DFT results

With r2SCAN+rVV10, we obtain for BaCuScTe2Se (Cmcm, orthorhombic) (for T = 300 K) a κ_ph of 2.4 W/(m K), a κ_lat without phonon-isotope scattering of 2.5 W/(m K), a lattice thermal conductivity κ_L for 100 nm grains of 1.8 W/(m K), a lattice component of thermal diffusivity of 1.6 mm²/s, an isochoric heat capacity per unit volume of 1.49 MJ/(m³ K) and a heat-capacity-weighted anharmonic linewidth-to-frequency ratio in percent of 3.0. With r2SCAN+rVV10, we obtain for CaMg2Bi2 (P-3m1, trigonal) (for T = 300 K) a κ_ph of 5.1 W/(m K), a κ_lat without phonon-isotope scattering of 5.1 W/(m K), a lattice thermal conductivity κ_L for 100 nm grains of 3.0 W/(m K), a lattice component of thermal diffusivity of 3.8 mm²/s, an isochoric heat capacity per unit volume of 1.33 MJ/(m³ K) and a heat-capacity-weighted anharmonic linewidth-to-frequency ratio in percent of 1.4. When it is measured, the thermal conductivity is 2.9 W/(m K) (polycrystal, 302 K, less the electrons' part). With r²SCAN, we obtain for CuVF6 (P-1, triclinic) (for T = 300 K) a lattice thermal conductivity (κ_l) along [100] of 4.1 W/(m K), a lattice contribution to the b-axis thermal conductivity of 3.2 W/(m K) and a lattice thermal conductivity along the c axis of 6.1 W/(m K). Calculations on Y2Cu2O5 (Pnma, orthorhombic) (for T = 600 K) with r²SCAN yield a κ_ph of 3.4 W/(m K), a κ_lat without phonon-isotope scattering of 3.4 W/(m K), a lattice thermal conductivity κ_L for 100 nm grains of 2.4 W/(m K), a lattice component of thermal diffusivity of 1.2 mm²/s, an isochoric heat capacity per unit volume of 2.84 MJ/(m³ K) and a heat-capacity-weighted anharmonic linewidth-to-frequency ratio in percent of 5.7. With r²SCAN, we obtain for PdSeO4 (C2/c, monoclinic) (for T = 300 K) a lattice thermal conductivity (κ_l) along [100] of 6.8 W/(m K), a lattice contribution to the b-axis thermal conductivity of 2.0 W/(m K) and a lattice thermal conductivity along the c axis of 6.5 W/(m K). With r2SCAN+rVV10, we obtain for Ca4As2Te (Fd-3m, cubic) (for T = 300 K) a κ_ph of 3.1 W/(m K), a κ_lat without phonon-isotope scattering of 3.2 W/(m K), a lattice thermal conductivity κ_L for 100 nm grains of 2.2 W/(m K), a lattice component of thermal diffusivity of 2.7 mm²/s, an isochoric heat capacity per unit volume of 1.14 MJ/(m³ K) and a heat-capacity-weighted anharmonic linewidth-to-frequency ratio in percent of 1.3. With r²SCAN, we obtain for Ba2RhO4 (I41/acd, tetragonal) (for T = 300 K) (remark: metallic, and in good metals electrons carry most of the heat; the lattice part leaves out scattering by electrons, so may be too high) a lattice thermal conductivity (κ_l) along [100] of 2.8 W/(m K), a lattice contribution to the b-axis thermal conductivity of 2.8 W/(m K) and a lattice thermal conductivity along the c axis of 1.6 W/(m K). With r2SCAN+rVV10, we obtain for ordered BaTe0.8Se0.2 (Immm, orthorhombic) (for T = 600 K) a lattice thermal conductivity (κ_l) along [100] of 2.2 W/(m K), a lattice contribution to the b-axis thermal conductivity of 2.3 W/(m K) and a lattice thermal conductivity along the c axis of 1.8 W/(m K). With r²SCAN, we obtain for VSe (P63/mmc, hexagonal) (for T = 600 K) a lattice thermal conductivity (κ_l) along [100] of 7.1 W/(m K), a lattice contribution to the b-axis thermal conductivity of 7.1 W/(m K) and a lattice thermal conductivity along the c axis of 11 W/(m K). Calculations on ZnCo2Te4 (Fd-3m, cubic) (for T = 300 K) with r²SCAN yield a κ_ph of 9.8 W/(m K), a κ_lat without phonon-isotope scattering of 10 W/(m K), a lattice thermal conductivity κ_L for 100 nm grains of 4.5 W/(m K), a lattice component of thermal diffusivity of 5.8 mm²/s, an isochoric heat capacity per unit volume of 1.70 MJ/(m³ K) and a heat-capacity-weighted anharmonic linewidth-to-frequency ratio in percent of 0.65. With r²SCAN, we obtain for BaSr2Ge3O9 (P-1, triclinic) (for T = 300 K) a lattice thermal conductivity (κ_l) along [100] of 1.6 W/(m K), a lattice contribution to the b-axis thermal conductivity of 1.5 W/(m K) and a lattice thermal conductivity along the c axis of 1.6 W/(m K). With r²SCAN, we obtain for cubic Lu2Ge2O7 (for T = 300 K) a κ_ph of 4.4 W/(m K), a κ_lat without phonon-isotope scattering of 4.4 W/(m K), a lattice thermal conductivity κ_L for 100 nm grains of 3.0 W/(m K), a lattice component of thermal diffusivity of 1.5 mm²/s, an isochoric heat capacity per unit volume of 2.85 MJ/(m³ K) and a heat-capacity-weighted anharmonic linewidth-to-frequency ratio in percent of 2.7.